[r2SCAN+U] CuRbO2 (space group Cmcm, no. 63): volume per atom = 19.4 Å^3/atom [lab value: volume = 19.50 Å³/atom (diffraction)]
[DFT (PBEsol)] CdBaSiS4 (space group Ama2, no. 40): lowest principal piezoelectric d coefficient (E ∥ polar axis) = 0.8 pC/N, max. thickness-shear k² = 1.5 %, maximum effective transverse piezoelectric coefficient e31,f = 0.12 C m⁻², maximum energy harvesting figure of merit e31,f²/ε = 0.2 GPa
[r2SCAN+rVV10] Ga2MgAs2Te2S2 (space group R-3m, no. 166): magnetic moment = 0.00 Bohr magnetons per atom
[r2SCAN+U] Ni13O20 (space group P-1, no. 2): volume per atom = 9.2 Å^3/atom
[Boltzmann equation in r2SCAN, with Cu's mass set to 10.8] 3R-AlCuO2, temperature: 300, mass of: Cu, mass: 10.8: κl,avg (300 K, BTE, r2SCAN, mass of one element modified) = 62.45 W/m-K, lattice thermal conductivity along the most conductive direction at room temperature (BTE, r2SCAN, atomic mass of one element changed) = 71.80 W/m-K, κ_lat along the lowest-conductivity axis (T = 300 K, BTE, r²SCAN, mass of one atomic species changed) = 57.77 W/m-K, κ_lat anisotropy ratio (max/min) at room temperature from the r2SCAN phonon BTE with mass substitution on a single element = 1.24, mean phonon thermal conductivity of the isotopically pure crystal at room temperature from the Boltzmann transport equation in r2SCAN, with the mass of one element altered = 63.04 W/m-K, mean fractional linewidth ⟨Γ/ω⟩ at room temperature from the phonon BTE (r2SCAN, one element assigned a different mass) = 0.74 %
[TASK] SnInAgSe4 (space group I-4, no. 82): theoretical difference between the minimum direct gap and the fundamental gap with the TASK functional = 0.00 eV
[r2SCAN meta-GGA] Cu5LiCs2Se6 (space group P42/nnm, no. 134): lowest principal plasma energy = 2.00 eV, principal plasma energy ratio ħω_p,mid/ħω_p,max = 1, solar absorptance αs (flat surface) = 64 %, visible light transmission (VLT) at 200 nm film thickness = 10 %, plasmonic FOM (−Re ε/Im ε) at 555 nm = 0.00, R(555 nm) = 6 %
[r2SCAN+rVV10] KNbSe2 (space group P63/mmc): bulk modulus B = 67 GPa
[r2SCAN+rVV10] ordered ScGa0.5Al2.5 (space group P4/mmm, no. 123), (112) surface plane: surface energy = 1.45 J/m²
[r2SCAN meta-GGA] ScGd3O6 (space group Cmc21, no. 36) (remark: without scattering by spins): lattice thermal conductivity along the a axis at room temperature from the Boltzmann transport equation with r2SCAN = 3.54 W/m-K, phonon thermal conductivity along b at room temperature from r²SCAN Boltzmann transport calculations = 3.42 W/m-K, κL along c at room temperature (r2SCAN-BTE) = 4.99 W/m-K, mean κ_lat at room temperature with no phonon–isotope scattering (r2SCAN phonon BTE) = 4.00 W/m-K, max. principal κL (300 K, BTE, r2SCAN) = 4.99 W/m-K
[perturbation theory (r2SCAN)] Si2Te3 (space group C2/m, no. 12), temperature: 900, bands: hse06, carriers: electrons, doping: 19: ε∞ used in AMSET = 7.1
[r2SCAN+rVV10, for the best-conducting or the mean polarisation] LaSr2Ge3O9 (space group P-3m1, no. 164): first plasmon energy Ep (best-conducting or mean polarisation) = 1.85 eV
[r2SCAN meta-GGA] NbBiBaKO6 (space group F-43m, no. 216), (110) surface plane: surface energy = 0.57 J/m²
[r2SCAN meta-GGA] Sc3Cu2AgS6 (space group P31m, no. 157): bulk modulus B = 84 GPa
[r2SCAN with independent particles and PBE0's gap] TiGaAcSrO6 (space group F-43m, no. 216), gap: own, wavelength: 266, thickness: 500: spread of the absorption onset energy E_onset between polarisations = 0.00 eV, absorption coefficient at 266 nm = 0.00 per μm, photovoltaic efficiency limit for an absorber thickness of 500 nm = 0.0 %, IPA optical dielectric constant = 4.15, Abbe coefficient = 43.1
[Boltzmann equation in PET-MAD, on a structure that the potential relaxed and DFT didn't] Pd4CuO5 (space group Cccm, no. 66), temperature: 300: isotropic average of the lattice thermal conductivity κl at room temperature from MLP-based BTE calculations = 34.59 W/m-K, lattice contribution to the thermal conductivity at room temperature, maximum over all directions (Boltzmann transport, machine-learnt potential) = 37.96 W/m-K, lattice contribution to the thermal conductivity at room temperature, minimized over direction (Boltzmann equation, ML interatomic potential) = 28.49 W/m-K, max-to-min anisotropy ratio of the phonon thermal conductivity at room temperature from BTE calculations with a machine-learned force field = 1.33, isotopically pure mean κL at room temperature (MLIP, BTE) = 36.89 W/m-K, MLIP-BTE average phonon linewidth normalized by frequency at room temperature = 0.60 %
[DFT (PBEsol)] BeAg2SiO4 (space group I-4, no. 82): formation energy from the elements = -1.76 eV atom⁻¹
[HSE06 hybrid DFT] CrNdOSeS (space group C2/m, no. 12) (remark: 4f levels left out): theoretical band gap = 0.92 eV
[r2SCAN meta-GGA] CuSrBS4 (space group I-4, no. 82): shear elastic modulus = 28 GPa, E-modulus = 72 GPa
[r2SCAN meta-GGA] Tc2Mo3Si3 (space group I4/m, no. 87): formation energy from the elements = -0.40 eV atom⁻¹
[HSE06 hybrid DFT] stannite-type HgCu2SiTe4: formation energy from the elements = -0.24 eV atom⁻¹
[Boltzmann equation in r2SCAN] PtZn2O4 (space group Cmmm, no. 65): off-diagonal fraction κOD/κL at room temperature (BTE, r2SCAN) = 8.56 %, κL,max/κL,min at room temperature (r2SCAN, BTE) = 3.00, r2SCAN BTE phonon thermal conductivity κph in the direction of poorest heat conduction at room temperature = 2.70 W/m-K, ⟨Γ/ω⟩ (phonon BTE, r2SCAN, 300 K) = 7.58 %, avg. lattice thermal conductivity (LTC) at room temperature with the r2SCAN meta-GGA = 4.8 W/m-K
[r2SCAN meta-GGA] Fe2IrB (space group I-4): largest local moment = 2.96 Bohr magnetons, magnetization = 1.58 T, absolute spin polarisation at the Fermi level = 29 %, energy of the lowest non-ferromagnetic order relative to the ferromagnetic state = 85 meV per magnetic atom
[r2SCAN+D4] Y3C4I2 (space group C2/m, no. 12): magnetic moment = 0.00 Bohr magnetons per atom